Computed values

crystal & symmetry & system & theory & result & observed \\
\hline
NbRuNiSi2 & I-4m2 & on the lattice of ZrRuNiSi2 & DFT-LDA & density of states within about 0.2 eV of the Fermi energy 0.558 states/eV per atom & - \\
hexagonal close-packed Ti & - & -0.8% biaxial strain in the (0001) plane & r2SCAN meta-GGA & density of states within about 0.2 eV of the Fermi energy 0.896 states/eV per atom; average Fermi velocity 3.138 10⁵ m/s; unscreened plasma energy averaged over polarisation directions 3.877 eV; intraband plasma energy for polarisation parallel to the basal plane 3.769 eV; intraband plasma frequency ω_p (E ∥ c) 4.083 eV; direction-averaged ρλ 12.18 10⁻¹⁶ Ω m² & unstrained Ti (P63/mmc): plasma energy = 2.52 eV (Drude fit by eye to infrared optical constants) \\
AlB2-type ScB2 & - & at 5 GPa & r2SCAN meta-GGA & density of states within about 0.2 eV of the Fermi energy 0.276 states/eV per atom; average Fermi velocity 6.388 10⁵ m/s & - \\
CsCl-type ScPt & - & - & GGA-PBEsol & density of states within about 0.2 eV of the Fermi energy 0.624 states/eV per atom; unscreened plasma energy averaged over polarisation directions 7.318 eV; direction-averaged ρλ 7.192 10⁻¹⁶ Ω m² & - \\
Zr4CN3 & P4/mmm & on the lattice of Ti4CN3 & WC & density of states within about 0.2 eV of the Fermi energy 0.261 states/eV per atom & - \\
hcp Y & - & at 4.5 GPa & GGA-PBEsol & density of states within about 0.2 eV of the Fermi energy 1.833 states/eV per atom; average Fermi velocity 2.725 10⁵ m/s; unscreened plasma energy averaged over polarisation directions 4.619 eV; intraband plasma energy for polarisation parallel to the basal plane 3.939 eV; intraband plasma frequency ω_p (E ∥ c) 5.744 eV; direction-averaged ρλ 8.629 10⁻¹⁶ Ω m² & - \\
body-centered cubic Na & - & -0.5% biaxial strain in the (110) plane & GGA-PBEsol & density of states within about 0.2 eV of the Fermi energy 0.457 states/eV per atom; average Fermi velocity 10.71 10⁵ m/s; unscreened plasma energy averaged over polarisation directions 6.032 eV; direction-averaged ρλ 13.96 10⁻¹⁶ Ω m²; strain energy 0.025 meV atom⁻¹; half-trace of the in-plane stress tensor (compression negative) -0.051 GPa & unstrained Na (bcc, Im-3m): plasma energy = 5.71 eV (optical) \\
AgAl & R-3m & - & r²SCAN+rVV10 & density of states within about 0.2 eV of the Fermi energy 0.252 states/eV per atom & - \\
TiRh3 & Pm-3m & on the lattice of HfRh3 & GGA-PBEsol & density of states within about 0.2 eV of the Fermi energy 1.025 states/eV per atom; average Fermi velocity 3.716 10⁵ m/s & - \\
OsO2 & P42/mnm & - & TPSS & density of states within about 0.2 eV of the Fermi energy 0.456 states/eV per atom & - \\
rock-salt ZrN & Fm-3m & at 7.5 GPa & r2SCAN meta-GGA & density of states within about 0.2 eV of the Fermi energy 0.314 states/eV per atom; average Fermi velocity 10.72 10⁵ m/s; unscreened plasma energy averaged over polarisation directions 9.099 eV; direction-averaged ρλ 6.551 10⁻¹⁶ Ω m² & ZrN (Fm-3m): plasma energy = 7.66 eV (film, 295 K, Drude-Lorentz fit to published optical spectra) \\
B2 TiOs & Pm-3m & - & GGA-PBEsol & density of states within about 0.2 eV of the Fermi energy 0.214 states/eV per atom; unscreened plasma energy averaged over polarisation directions 4.644 eV; direction-averaged ρλ 18.22 10⁻¹⁶ Ω m² & - \\
LiIrGa2 & Fm-3m & at 6 GPa & GGA-PBEsol & density of states within about 0.2 eV of the Fermi energy 0.361 states/eV per atom; average Fermi velocity 8.483 10⁵ m/s; Voigt–Reuss–Hill shear modulus 46.92 GPa; Hill-averaged Young's modulus 128.8 GPa; elastic stiffness coefficient c11 187.2 GPa; elastic stiffness coefficient c12 159.7 GPa & - \\
WGeC2 & P3m1 & on the lattice of WSiC2 & GGA-PBEsol & density of states within about 0.2 eV of the Fermi energy 0.226 states/eV per atom; average Fermi velocity 5.460 10⁵ m/s; unscreened plasma energy averaged over polarisation directions 4.094 eV; intraband plasma energy for polarisation parallel to the basal plane 3.962 eV; intraband plasma frequency ω_p (E ∥ c) 4.346 eV; direction-averaged ρλ 17.68 10⁻¹⁶ Ω m² & - \\
In & I4/mmm & +1% biaxial strain in the (001) plane & PBEsol+SOC & density of states within about 0.2 eV of the Fermi energy 0.444 states/eV per atom; average Fermi velocity 14.90 10⁵ m/s & - \\
LiPb2Sn & Fm-3m & - & r2SCAN meta-GGA & density of states within about 0.2 eV of the Fermi energy 0.527 states/eV per atom; average Fermi velocity 8.501 10⁵ m/s & - \\